Computed values

MACE-MPA-0 (machine-learned potential) predicts that InSe (indium monoselenide) (space group Fm-3m) (at the lattice parameters of InTe) has a shear modulus (Hill average) of 5.94 GPa, a Young's modulus (Hill average) of 16.51 GPa, an elastic constant C11 of 26.66 GPa, an elastic constant C12 of 24.15 GPa and an elastic constant C44 of 14.34 GPa. PBE+U gives Mn3Sn3GeO8 (space group P1) a volume of 19.2 Å³/atom. PBEsol gives cubic perovskite BiAlO3 (space group Pm-3m) (at 8 GPa) a lattice constant a of 3.709 Å, a density of 9.242 g/cm³, a mean distance to the nearest neighbour of 2.008 Å, a shortest distance from Bi to its first shell of neighbours of 2.623 Å, a longest distance from Bi to its first shell of neighbours of 2.623 Å and a change in volume of -3.547 %. In the lab, BiAlO3 (perovskite, R3c) at ambient pressure shows a density of 8.201 g/cm³ (from unit-cell volume). PET-OMat-S (machine-learned potential) predicts that CoPdSi2 (space group Pmc21) has a volume of 13.3 Å³/atom. revPBE+D3 predicts that In3GaAs4 (space group P-43m) (remark: doubtful) has a Vickers hardness (empirical estimate) of 2.856 GPa, a longitudinal speed of sound in a polycrystal of 3.865 km/s, a transverse speed of sound in a polycrystal of 1.887 km/s and an elastic Debye temperature of 208.1 K. WC gives LiAu3 (space group I4/mmm) (biaxial ε_∥ = +1.5%, (001) plane) a volume of 16.3 Å³/atom. In the lab, unstrained LiAu3 (Pm-3m) shows a volume of 15.68 Å³/atom (diffraction). PBE gives La4MgOS6 (space group P63mc) (under uniaxial strain of +1% in the [0001] direction) (remark: doubtful) a mean electron effective mass of 2.74 m_e. PET-OMat-S (machine-learned potential) predicts that Y4Ga3AlN8 (space group P3m1) has a bulk modulus of 123 GPa. PBE predicts that Au2BiSbS4 (space group Cc) (remark: doubtful) has a mean electron effective mass of 0.85 m_e. GFN1-xTB (tight binding) predicts that GeSi7 (space group Pmm2) has a lowest optical phonon at the zone centre (negative if imaginary) of 92.27 cm⁻¹. SevenNet-0 (machine-learned potential) predicts that Sr3HfTi2O9 (space group P4/mmm) (remark: without LO-TO splitting) has a highest zone-center phonon frequency of 760 cm-1. LDA predicts that In3GaSe3S (space group P3m1) has a volume of 25.7 Å³/atom. r²SCAN+rVV10 predicts that Mo4S7Se (space group Cm) (+1.5% [010] uniaxial strain, lateral dimensions fixed) has a calculated smallest direct gap of 1.445 eV. PBE predicts that SnTiI8 (space group P2) (remark: doubtful: it includes the strain energy of another functional's geometry) has a formation energy of -0.67 eV/atom. r²SCAN+D4 gives InGaAl2Sb4 (space group Pmm2) (at 4 GPa) a calculated band gap of 0.90 eV. PBE+U predicts that SrCuVF6 (space group P-31c) has a volume of 15.4 Å³/atom.